First-principles data

1. CFLaO3 [P-62m, no. 189], +3.6% shear strain between [0001] and [11-20]: HISS+SOC computed band gap 7.84 eV
2. monoclinic AgCNS: HSE06 hybrid DFT computed band gap 3.54 eV; vs experiment: AgCNS (C2/c): band gap 3.4 eV (powder, nanostructure, diffuse reflectance)
3. MgPb4S3Se2 [I4mm, no. 107]: TASK computed band gap 1.77 eV
4. Al2Br2SSe [P-1, no. 2]: SCAN+rVV10 computed band gap 3.66 eV
5. CdGaNaTe3 [Cm, no. 8]: DFT-LDA computed band gap 0.34 eV
6. IN3Sr [P2_1/m, no. 11]: r2SCAN+D3(BJ) computed band gap 3.37 eV
7. C3Cd2MgN6 [C2/m, no. 12]: DFT (PBEsol) computed band gap 2.43 eV
8. LuGe2TaO8 [I-4], on the lattice of ScGe2TaO8: LMBJ computed band gap 4.68 eV